We ran DFT (PBEsol) on ZrSn2N4 [R3m, No. 160] (remark: doubtful: two programs disagree under PBEsol) and found that its energy of formation is -0.46 eV/atom.
When ScCd3AlO6 [R3m] (at 12 GPa) is calculated with GW (G0W0 from PBEsol), the calculated band gap is 1.86 eV.
When KLiSe [P-6m2, No. 187] is calculated with WC, the elastic Debye temperature is 268.7 K.
We ran DFT (r2SCAN) on BaAu2Ga2 [I4/mmm] and found that its resistivity times mean free path, ρλ (along c) is 22.57 10⁻¹⁶ Ω m².
When MgAuZn2Se4 [I-42m, No. 121] is calculated with DFT (r2SCAN), the energy of formation is -0.67 eV/atom.
We ran DFT (r2SCAN) on In3P2N [Imm2, No. 44] and found that its density is 5.316 g/cm³, its mean distance to the nearest neighbour is 2.306 Å, its lattice constant a is 3.954 Å, its lattice constant b is 11.96 Å, its lattice constant c is 5.557 Å and its mean distance from the N site to its 4 nearest neighbours is 2.220 Å.
We ran DFT (PBEsol) on Ba3Ca3SeS5 [Cm, No. 8] and found that its mean electronic relative permittivity is 5.322 and its long-wavelength refractive index (mean over directions) is 2.307.
When CaGeCl4 [C2/m] is calculated with rVV10, the bulk modulus is 21 GPa.
We ran DFT (PBEsol) on PtIr2Cu3 [P-6m2, No. 187] (+0.75% equibiaxial strain in (0001)) (remark: without LO-TO splitting) and found that its top optical phonon is 243 cm-1.
We ran DFT (PBEsol) on Ta4CoSi [I422] and found that its elastic constant C33 is 369.4 GPa, its elastic constant C44 is 108.4 GPa, its Drude plasma energy (mean over directions) is 3.073 eV, its Drude plasma energy (in the basal plane) is 3.104 eV, its Drude plasma energy (along c) is 3.009 eV and its resistivity times mean free path, ρλ (mean over directions) is 13.45 10⁻¹⁶ Ω m².
When ordered RuGe0.4Si0.6 [P4/mmm, No. 123] is calculated with PET-OMAD-S (machine-learned potential), the elastic constant C44 is 82.21 GPa, the Poisson's ratio (Hill average) is 0.314, the longitudinal speed of sound in a polycrystal is 6.233 km/s, the transverse speed of sound in a polycrystal is 3.246 km/s and the elastic Debye temperature is 462.6 K.
We ran DFT (PBEsol) on BaLuAgSe3 [Cmcm, No. 63] and found that its transverse speed of sound in a polycrystal is 1.944 km/s and its elastic Debye temperature is 219.4 K.
When Hf2MnRh [P4/mmm, No. 123] (under uniaxial strain of -1.6% in the [110] direction) is calculated with DFT (PBEsol), the lowest optical phonon at the zone centre (negative if imaginary) is 81.32 cm⁻¹.
When PdAuIn4 [P4/mmm, No. 123] is calculated with HSEsol, the bulk modulus is 91 GPa.
We ran DFT (r2SCAN) on calcium titanate-type magnesium aluminum oxide and found that its lattice constant a is 2.775 Å, its lattice constant b is 9.170 Å, its lattice constant c is 9.372 Å, its density is 3.962 g/cm³, its mean distance to the nearest neighbour is 1.899 Å and its shortest distance from Mg to its first shell of neighbours is 2.016 Å. Measurements on MgAl2O4 (Cmcm) find a = 2.798, b = 9.253, c = 9.446 Å (single crystal, single-crystal X-ray diffraction, on the paper's own axes). Measurements on MgAl2O4 (Fd-3m) find a density of 3.6 g/cm³.
When CsCu3S2 [C2/m, No. 12] is calculated with r²SCAN0, the calculated band gap is 2.72 eV.